Calculations on CoPt3Ge2Si2 [Pm] with PET-OMat-S (machine-learned potential) yield a Voigt–Reuss–Hill shear modulus of 62.22 GPa and an isotropic Young's modulus in the Voigt–Reuss–Hill (VRH) scheme of 164.5 GPa.

Calculations on an isolated sheet of gallium selenide (uniaxial ε = +0.8% along the shortest lattice translation) with HSEsol yield an EA of 3.49 eV.

In the lab, unstrained BN (hexagonal, P63/mmc) shows a band gap of 6.0 eV. Calculations on hexagonal boron nitride (biaxially strained by +1% in the (0001) plane, cell otherwise fixed) with r2SCAN meta-GGA yield a calculated bandgap energy of 4.02 eV.

Calculations on CrNiSe2 [P-3m1] (+1.6% strain along [1-100], no Poisson relaxation) with r2SCAN meta-GGA yield a calculated bandgap energy of 0.00 eV.

Calculations on δ-tantalum nitride with DFT (PBE) yield an electronic DOS in a window of about ±0.2 eV centered on the Fermi energy of 0.425 states/eV per atom.

Calculations on an isolated sheet of SnPtSe2S2 (ε_biax = +3% in plane) with HSE06@PBE yield a calculated bandgap energy of 1.64 eV.

With PBE+U, we obtain for MgV2O4 [I41/a] an E_f of -2.73 eV per atom.

Experimentally, ThRu2 (Fd-3m) has a = 7.649 Å (MgCu2 type). Calculations on ThRu2 [Fd-3m] with r2SCAN meta-GGA yield a lattice parameter a of 7.634 Å, a calculated density of 12.96 g/cm3, an average nearest-neighbor distance of 2.854 Å, a shortest center-to-vertex distance in the Th coordination polyhedron of 3.165 Å and a longest Th bond length in the first coordination shell of 3.306 Å.

Calculations on HfZrNO [R3m] with DFT (PBEsol) yield a calculated density of 10.71 g/cm3, an average nearest-neighbor distance of 2.216 Å, a lattice parameter a of 3.192 Å, a c-axis length of 15.80 Å and a ⟨dNN⟩ (Zr site, 6-fold coordination) of 2.317 Å.

With DFT (PBEsol), we obtain for W3MnCo4P4 [Pm] ((010) in-plane biaxial strain of -0.8%) a lattice parameter a of 5.748 Å, a b-axis lattice constant of 3.651 Å, a c-axis length of 6.596 Å, a calculated density of 11.59 g/cm3, an average nearest-neighbor distance of 2.233 Å and a shortest center-to-vertex distance in the Mn coordination polyhedron of 2.301 Å.

Calculations on ordered Ni2Ge0.75Si0.25 [Pmm2] (+1.5% [010] uniaxial strain) with r2SCAN meta-GGA yield a volume of 11.4 A^3/atom.

With MACE-MPA-0 (machine-learned potential), we obtain for CsCl-type AlRu a polycrystalline P-wave velocity of 6.707 km/s, a shear sound speed (polycrystalline) of 3.931 km/s and a Debye temperature from elastic constants of 543.3 K.

In the lab, unstrained Sr2MnO4 (I4/mmm) shows a volume of 12.80 Å³/atom (diffraction). Calculations on Ruddlesden-Popper Sr2MnO4 ((001) in-plane biaxial strain of +1.6%) with CHGNet 0.3.0 (machine-learned potential) yield a volume of 13.7 A^3/atom.

With PBE+SOC, we obtain for SiWO5 [I4mm] (at 3 GPa) a volume of 14.7 A^3/atom.

Calculations on HfV [Cmmm] (on the lattice of TaV) with vdW-DF-cx yield an electronic DOS in a window of about ±0.2 eV centered on the Fermi energy of 1.842 states/eV per atom, a mean Fermi speed of 3.426 10⁵ m/s and a largest atomic spin magnetic moment of 0.000 μ_B.

Calculations on CsCl-type LiAg [Pm-3m] with DFT (PBEsol) (remark: doubtful) yield a mean Fermi speed of 9.902 10⁵ m/s.

As measured, unstrained NaNO2 (Imm2) has an optical gap of 3.14 eV (single crystal, 298 K, approximate, optical absorption edge). Calculations on NaNO2 [Imm2] (+1.6% uniaxial strain along [001], other dimensions held) with DFT (PBEsol) yield a calculated bandgap energy of 2.39 eV.

With PBE+D3(BJ), we obtain for SbSe3 [P4/mmm] an E_f of 0.10 eV per atom.

Calculations on NaAgO [I4/mmm] (started as I-4m2) with WC yield an E_f of -0.84 eV per atom.

With SevenNet-l3i5 (machine-learned potential), we obtain for GeSi5C5Sn [P3m1] a C44 of 62.97 GPa, a VRH Poisson's ratio of 0.299, a Vickers hardness predicted by an empirical model of 11.40 GPa, a polycrystalline P-wave velocity of 7.879 km/s, a shear sound speed (polycrystalline) of 4.219 km/s and a Debye temperature from elastic constants of 600.0 K.

Calculations on ScBa2BiO6 [Fm-3m] (P4/mmm order with 100% unlike pairs) with r²SCAN+rVV10 yield a calculated bandgap energy of 2.31 eV.

Calculations on WMo2S6 [Cm] ((001) in-plane biaxial strain of +3%) with PET-MAD-S 1.6+D3(BJ) (machine-learned potential) yield an E_strain of 28.49 meV atom⁻¹ and a mean in-plane stress (negative in compression) of 7.897 GPa.

Calculations on In2GaP3 [P3m1] (+1.5% biaxial strain in the (0001) plane) with DFT (PBEsol) yield a volume of 24.1 A^3/atom.

Calculations on Ge2SiC [Cm] with r2SCAN meta-GGA yield a lattice parameter a of 14.90 Å, a b-axis lattice constant of 3.153 Å, a c-axis length of 6.080 Å, a calculated density of 4.399 g/cm3, an average nearest-neighbor distance of 2.026 Å and a β (conventional cell) of 101.5 deg.